Simulation summary

- La2PtO2 (I4/mmm): HSE06 hybrid DFT theoretical band gap Eg 1.25 eV
- SnLi2Rb2O4 (#12): r2SCAN meta-GGA theoretical band gap Eg 3.34 eV
- TiFeCsO4 (#82): r2SCAN+U theoretical band gap Eg 3.35 eV
- double perovskite CuBiCs2Cl6: HSE06 with spin-orbit coupling theoretical band gap Eg 1.54 eV
- Bi2RbBrF6 (#12): HSE06 hybrid DFT theoretical band gap Eg 5.14 eV
- ThHfTi2O8 (I-4): DD-r2SCANH with spin-orbit coupling theoretical band gap Eg 5.38 eV
- PdCl2 (Cccm): HSE06 hybrid DFT theoretical band gap Eg 0.87 eV
- KMgBe3F9 (P63): r2SCAN0 theoretical band gap Eg 10.99 eV
- ThCrI4Br2 (#15): r2SCAN+U theoretical band gap Eg 1.45 eV
- FeMnB (#69), NSP calculation: r2SCAN meta-GGA theoretical band gap Eg 0.00 eV
- Pa2O4S (#65): HSE06 hybrid DFT theoretical band gap Eg 2.90 eV
- CuBa2O2I2 (#12): r2SCAN+rVV10 theoretical band gap Eg 1.12 eV
- Ga3IrSe3 (Pmn21): HSE06 hybrid DFT theoretical band gap Eg 1.40 eV
- Li9Pd2O4F5 (Immm): HSE06 hybrid DFT theoretical band gap Eg 3.69 eV
- TaMg2N3 (#12): HSE06 hybrid DFT theoretical band gap Eg 2.18 eV
- AgI (F-43m): HSE06 hybrid DFT theoretical band gap Eg 2.51 eV; vs lab value: band gap 2.82 eV (sphalerite, 300 K, direct)
- CsPbBi (Cmc21): HSE06 hybrid DFT theoretical band gap Eg 0.61 eV
- Au3Ni2Cs5O10 (#1): r2SCAN+U theoretical band gap Eg 1.43 eV
- ZnCdNI (#62): HSE06 hybrid DFT theoretical band gap Eg 2.44 eV
- LaCs3Cl6 (#146): r2SCAN0 theoretical band gap Eg 7.51 eV
- ZrAlK3Br10 (#1): HSE06 hybrid DFT theoretical band gap Eg 3.46 eV
- HgIBr (P212121): r2SCAN+rVV10 theoretical band gap Eg 2.26 eV; vs lab value: HgIBr (alloy, Cmc21): band gap 2.7 eV (approximate absorption edge from UV-vis diffuse reflectance)
- BaFeO3 (P63mc): r2SCAN meta-GGA theoretical band gap Eg 0.68 eV
- NaLiCu2S2 (Pmc21): HSE06 hybrid DFT theoretical band gap Eg 2.18 eV
- BeLiSbF6 (#4): HSE06 hybrid DFT theoretical band gap Eg 6.62 eV
- BeCo3B4 (#6): DFT (PBE) theoretical band gap Eg 0.00 eV
- ScTi3N5 (Cm): HSE06 hybrid DFT theoretical band gap Eg 2.12 eV
- Mg2BaN2 (#164): r2SCANh theoretical band gap Eg 1.94 eV
- Pt5CeSb (#166): r2SCAN meta-GGA theoretical band gap Eg 0.00 eV
- Ir5V3 (#38): DFT (PBE) theoretical band gap Eg 0.00 eV
- Ag2TeCl6 (#162): an optimally tuned hybrid with spin-orbit coupling theoretical band gap Eg 2.62 eV
- TaAu3S4 (#215): r2SCAN meta-GGA theoretical band gap Eg 0.63 eV